## AlAs₅Ga₃In (Imm2)
r2SCAN meta-GGA results
volume: 23.9 Å³/atom

## Ag₂CdO₄Zr (I4̄)
HSE06 hybrid DFT results
volume: 16.7 Å³/atom

## TiMoNbC3 (C2)
PET-OMat-S (machine-learned potential) results
volume: 10.7 Å³/atom

## HfHgN₂ (R3̄m)
PET-OMat-S (machine-learned potential) results
elastic constant C44: 7.14 GPa
νH: 0.374

## Al₂As₂GaSb (I4̄m2), +0.75% uniaxial strain parallel to [100]
r2SCAN meta-GGA results
calculated lowest direct bandgap: 1.342 eV

## Ag₃CoZn₄ (P4/mmm)
DFT (PBEsol) results
volume: 14.2 Å³/atom

## Heusler GaNi₂Ti (Fm3̄m)
DFT (PBEsol) results
elastic constant C44: 103.2 GPa
νH: 0.357
vL (polycrystal): 5.761 km s⁻¹
aggregate shear-wave velocity VS: 2.715 km s⁻¹
Debye temperature from elastic constants: 394.6 K

## S₂Se₃TeTi₃ (P3m1), +5.4% shear, axes [112̄0] and [11̄00]
DFT-LDA results
density of electronic states g(E) within roughly 0.2 eV on either side of the Fermi level: 0.384 states/eV per atom
E_strain: 8.253 meV/atom
σ_shear: 2.298 GPa

## MgCu2SiS4 (I-42m), +2.25% biaxial strain in the (001) plane
r2SCAN meta-GGA results
static dielectric constant κ: 8.5

## hexagonal diamond Sn (P63/mmc), -0.5% biaxial strain in the (0001) plane
vdW-DF2 results
remark: without LO-TO splitting
maximum zone-center phonon frequency (no LO-TO splitting): 164 cm-1
experiment: unstrained Sn (beta-Sn, body-centred tetragonal, I41/amd): highest zone-centre phonon = 125.1 cm⁻¹ (300 K, Raman scattering)

## AlMg₂NbO₆ (I4/m)
r2SCAN meta-GGA results
remark: doubtful
directionally averaged hole effective mass (harmonic mean): 1.021 m0

## strontium hexafluorogermanate (SrGeF₆) (Fm3̄m), biaxial ε∥ = -1.2%, (111) plane
HSE06 hybrid DFT results
volume: 18.6 Å³/atom

## S₂Se₂SnTi (P3m1)
rVV10 results
volume: 23.5 Å³/atom

## hexagonal close-packed palladium
N12 results
calculated electronic band gap: 0.00 eV
experiment: Pd (Fm-3m): band gap = 0 eV (a metal, no gap)

## In2BNP2 (Cm), -2.25% uniaxial strain along [001], other dimensions held
MACE-MPA-0 (machine-learned potential) results
remark: without LO-TO splitting
maximum zone-center phonon frequency (no LO-TO splitting): 662 cm-1

## AgK₂NaO₂ (P4̄m2)
MACE-MPA-0 (machine-learned potential) results
ΔE_mix vs. P4/nmm KNaO and P4/nmm KAgO: 1.140 meV/atom

## As₄CdGaInSn (I4̄)
r2SCAN meta-GGA results
ΔEf: -0.31 eV atom⁻¹

## NiPt₇ (Fm3̄m), biaxial ε∥ = +1%, (001) plane
DFT (PBEsol) results
frequency of the lowest Γ-point optical mode (negative values denote imaginary frequencies): 79.24 cm-1

## beta-lithium aluminide (Fd3̄m)
DFT (PBEsol) results
remark: doubtful: two programs disagree under PBEsol
electron-phonon resistivity at 300 K: 34.3 micro-ohm cm
experiment: resistivity = 21 μΩ cm (295 K)

## C49 hafnium disilicide
SG4 results
volume: 15.8 Å³/atom
experiment: volume = 16.23 Å³/atom (diffraction)

## wurtzite BeO (P63mc), at 6 GPa
DFT (PBEsol) results
volume: 6.7 Å³/atom
experiment: BeO (P63mc) at ambient pressure: volume = 6.90 Å³/atom (diffraction)

## Pt₂RuV (P4/mmm)
DFT-LDA results
total magnetic moment per atom: 0.05 μB per atom

## AlCuLu (P6₃mc), in the unit cell of LuCuSn
DFT (PBEsol) results
density of electronic states g(E) within roughly 0.2 eV on either side of the Fermi level: 0.597 states/eV per atom
free-carrier plasma energy averaged over all directions: 5.530 eV
intraband plasma frequency ωp (E ∥ ab): 4.844 eV
c-axis unscreened plasma energy: 6.696 eV
orientationally averaged ρλ figure of merit: 10.68 10⁻¹⁶ Ω m²
basal-plane resistivity scaling figure of merit (ρ0λ): 13.94 10⁻¹⁶ Ω m²

## BrHSeTl₂ (P2₁/m), biaxial ε∥ = -1.2%, (001) plane
DFT (PBEsol) results
volume: 26.0 Å³/atom